Computed values

Compound, Symmetry, System, Functional, Remark, Result, observed
HgTl₂GeTe₄ (100), "I-42m, tetragonal", 12.5 Å thick film, HISS+SOC, -, ionisation energy 5.63 eV, -
AgCu4, P4/nmm, -, PBEsol, -, unit-cell parameter a 2.697 angstrom; unit-cell edge length c 17.09 angstrom; crystal density 9.673 g/cm³; ⟨dNN⟩ 2.521 angstrom; shortest nearest-neighbor distance 2.476 angstrom, -
AgPt₁₂Mg₃, "P4/mmm, tetragonal", -, r2SCAN-L, -, D(E) averaged from about 0.4 eV below to about 0.4 eV above EF 0.778 states/eV per atom, -
MnNi3, R-3m, -, PBEsol, -, V/N 10.7 Å^3/atom, MnNi3 (Pm-3m): volume 11.60 Å³/atom (diffraction)
Y₄Sb₃S, "Cmmm, orthorhombic", -, r2SCAN+SOC, -, D(E) averaged from about 0.4 eV below to about 0.4 eV above EF 0.263 states/eV per atom, -
NiPd₄Fe₄ (100), "I4/mmm, tetragonal", 8.0 Å thick film, HSEsol, -, work function φ 4.09 eV, -
Sb4CuNiC2S4, Cm, -, r²SCAN, -, computed energy gap 0.00 eV, -
Ta2Co3Sn, P63/mmc, -, r²SCAN, -, D(E) averaged from about 0.4 eV below to about 0.4 eV above EF 1.119 states/eV per atom, -
ZnCd3SSe2Te, Amm2, -, PBEsol, -, Voigt–Reuss–Hill shear modulus 16.91 GPa; E_VRH 45.74 GPa; highest zone-center phonon frequency of the computed cell 246.6 1/cm; mixing enthalpy with respect to Amm2 Cd₄SSe₂Te and Amm2 Zn₄SSe₂Te 39.24 meV/atom; Poisson's ratio νH in the Hill approximation 0.352; longitudinal wave velocity of the polycrystalline aggregate 3.660 km/s, -
Nb₄SrBaO₁₂, "P2/m, monoclinic", -, PBEsol, doubtful, directional harmonic mean hole mass ⟨1/mh*⟩⁻¹ 1.726 m_0, -
cubic antiperovskite Ca3GeO, Pm-3m, -, r2SCAN+D3(BJ), -, computed maximum gap around the Fermi energy 0.215 eV; computed electronic gap between occupied and empty levels 0.215 eV, "Ca3GeO (Imma): optical gap 0.8 eV (from a Tauc plot for a direct gap, at room temperature, by diffuse reflectance, on a pressed powder)"
RuAsSe, "P2₁, monoclinic", -, r²SCAN, -, computed Eg (direct) 1.288 eV, -